Task: estimate the DFT-PBE result for YLuSe2F2 [R-3m] (-0.8% biaxial strain in the (0001) plane) (remark: without LO-TO splitting).
Answer: top optical phonon 419 cm⁻¹

Task: estimate the PET-MAD-S 1.6 (machine-learned potential) result for perovskite CaO3Ti [Pnma, No. 62] (+1% uniaxial strain along [001]).
Answer: volume 11.2 Å³ per atom
When unstrained CaO3Ti (Pnma) is measured, the volume is 11.17 Å³/atom (diffraction).